DFT results

Formula  Space group  Case  Functional  Remark  Result  experiment
La4GeP2  Cmcm, no. 63  -  r²SCAN  -  intermediate-to-maximum principal plasma frequency ratio 0.93; solar absorptance of a flat surface 61 %; luminous transmittance in daylight (10 nm film) 43 %; −Re(ε)/Im(ε) at a wavelength of 633 nm 0.00; spectral reflectance at 633 nm 34 %; difference in reflectivity between polarization directions at a wavelength of 633 nm 5 points  -
Ga2Na2Ge  Cmcm, no. 63  -  r²SCAN  -  net magnetization 0.00 μ_B/atom  -
Rh3Sc2Ge5  C2/c, no. 15  -  GGA-PBEsol  -  crystal density 7.62 g cm⁻³; signed distance to the hull of all other phases (positive above) 83 meV per atom; DOS at EF 0.48 per eV per atom  -
Cd2Ge2As3P  C2  -  an optimally tuned hybrid with spin-orbit coupling  -  theoretical band-gap energy 0.72 eV  -
Al3Pd2Ti  P4/mmm, no. 123  -  r²SCAN  -  bulk resistivity at room temperature 17.8 μΩ·cm  -
alpha-Bi2Te3  -  gap: own, wavelength: 193, period: 100, width: 30, height: 150  Meep, on r²SCAN with the gap of VASP's r²SCAN+rVV10  -  extinction ratio of the wire-grid polarizer at 193 nm 9.7 dB; TM transmittance of the wire grid at 193 nm 27 %  -
Mn5C2  C2/c  no spin  r²SCAN+rVV10  -  V/N 8.7 Å3/atom  Mn5C2 (C2/c): volume = 9.66 Å³/atom (298 K, diffraction)
hexagonal La2O2S  P-3m1  -  r²SCAN  -  r2SCAN phonon thermal conductivity in the a direction at 300 K from Boltzmann transport theory 11.72 W/(m·K); phonon thermal conductivity along b at 300 K from r²SCAN Boltzmann transport calculations 11.72 W/(m·K); κph ∥ c (300 K, BTE, r2SCAN) 8.64 W/(m·K); phonon MFP at 50% of cumulative κL at 300 K from the Boltzmann transport equation with r2SCAN 74.2 nm; average LTC at 300 K excluding isotope scattering, from r2SCAN Boltzmann transport calculations 10.71 W/(m·K); Γ_4ph/Γ_total of heat-carrying phonons at 300 K (r2SCAN, BTE) 4.0 %  thermal conductivity = 0.05 W/(cm K) (hexagonal, single crystal)
Ta3N5  Cmcm  -  r²SCAN  -  theoretical smallest direct gap 1.84 eV  -
La2InN  Cmcm  gap: HSE06, wavelength: 193, period: 100, width: 30, height: 150  Meep, on PBEsol  -  193 nm extinction ratio as a wire-grid polarizer 13.8 dB; WGP transmittance at 193 nm 25 %  -
UMgPb2O6  P2_1/c, no. 14  wavelength: 193, thickness: 2000, diameter: 80, bias: 5, gap: HSE06, bands: hse06  AMSET (on HSE06's bands)  -  electron mobility in the photodiode 0.6 cm²/Vs; μh (photodiode) 14.1 cm²/Vs  -
Tb2H4Se  R-3m, no. 166  -  HSE  4f levels left out  theoretical band-gap energy 1.89 eV  -
sillimanite (Al2SiO5)  -  (010) slab  r²SCAN  -  VBM depth below vacuum 8.25 eV  -
BiPb3Cs  I4mm, no. 107  -  Meep, on r²SCAN+rVV10  -  193 nm extinction ratio as a wire-grid polarizer 2.2 dB; WGP transmittance at 193 nm 22 %  -
TiCdLi2O4  I-42m, no. 121  -  HSEsol  -  V/N 11.6 Å3/atom  -
InHf3O  Cmcm, no. 63  -  r²SCAN  -  formation enthalpy -1.18 eV atom⁻¹  -